First-principles data

formula & space group & case & functional & remark & result & experiment \\
\hline
monoclinic K$_{2}$H$_{3}$PO$_{8}$Se & Pc & - & hybrid DFT (HSE06) & - & calculated minimum direct band gap 6.50 eV; calculated E$_{g}$ (with SOC) 6.42 eV; ρ$_{calc}$ 2.54 g/cc; energy relative to competing phases -2 meV per atom & - \\
PbHfO3 & I4/m & - & hybrid DFT (HSE06) & - & calculated minimum direct band gap 3.42 eV & PbHfO3 (perovskite, Pbam): band gap 3.4 eV (optical measurement) \\
monoclinic MoSi$_{2}$O$_{6}$ & C2/c & - & r2SCAN+U & - & calculated minimum direct band gap 1.47 eV & - \\
half-Heusler SnNiZr & F-43m & - & hybrid DFT (HSE06) & - & calculated minimum direct band gap 1.23 eV; calculated E$_{g}$ (with SOC) 0.58 eV & smallest direct gap 1.0 eV (half-Heusler, single crystal, optical reflectivity with Kramers-Kronig analysis), band gap 0.5 eV (half-Heusler, single crystal, angle-resolved photoemission spectroscopy) \\
monoclinic As$_{2}$Te$_{2}$S & P2$_{1}$/c & - & hybrid DFT (HSE06) & - & calculated minimum direct band gap 1.29 eV; calculated E$_{g}$ (with SOC) 1.09 eV & - \\
PrTeCl & P4/nmm & - & hybrid DFT (HSE06) & 4f levels left out & calculated minimum direct band gap 1.01 eV & - \\
rutile GeO$_{2}$ & P4$_{2}$/mnm & - & hybrid DFT (HSE06) & - & calculated minimum direct band gap 3.74 eV & optical gap 5.35 eV (rutile, direct-allowed transition) \\
orthorhombic Zn$_{2}$BaO$_{3}$ & Immm & - & hybrid DFT (HSE06) & - & calculated minimum direct band gap 3.68 eV; ρ$_{calc}$ 6.57 g/cc; energy relative to competing phases 44 meV per atom & - \\
BaCaHf$_{2}$O$_{6}$ & No. 107 & - & hybrid DFT (HSE06) & - & calculated minimum direct band gap 5.30 eV & - \\
rhombohedral ZnMgSe$_{2}$ & R3m & - & hybrid DFT (HSE06) & - & calculated minimum direct band gap 2.68 eV; ρ$_{calc}$ 4.15 g/cc; energy relative to competing phases 18 meV per atom & - \\
Cu2GeSeS2 & Imm2 & - & hybrid DFT (HSE06) & - & calculated minimum direct band gap 0.68 eV; calculated E$_{g}$ (with SOC) 0.68 eV & - \\
triclinic Ga$_{2}$CdTe$_{3}$ & P1 & no spin & r2SCAN+rVV10 & - & calculated minimum direct band gap 1.47 eV & - \\
Ag3SbS4 & Pmn21 & - & hybrid DFT (HSE06) & - & calculated minimum direct band gap 1.33 eV; calculated E$_{g}$ (with SOC) 1.32 eV; ρ$_{calc}$ 4.83 g/cc; energy relative to competing phases -9 meV per atom & - \\
CdIn4As4Se & R3m & - & hybrid DFT (HSE06) & - & calculated minimum direct band gap 0.37 eV; calculated E$_{g}$ (with SOC) 0.24 eV; ρ$_{calc}$ 5.51 g/cc; energy relative to competing phases 9 meV per atom & - \\
tetragonal PdSrF$_{4}$ & I4/mcm & - & DFT (PBEsol) & - & calculated minimum direct band gap 1.26 eV & - \\
tellurobismuthite (Bi$_{2}$Te$_{3}$) & - & - & hybrid DFT (HSE06) & - & calculated minimum direct band gap 0.86 eV; calculated E$_{g}$ (with SOC) 0.09 eV & smallest direct gap 0.18 eV, band gap 0.13 eV (rhombohedral tetradymite, earlier experiments) \\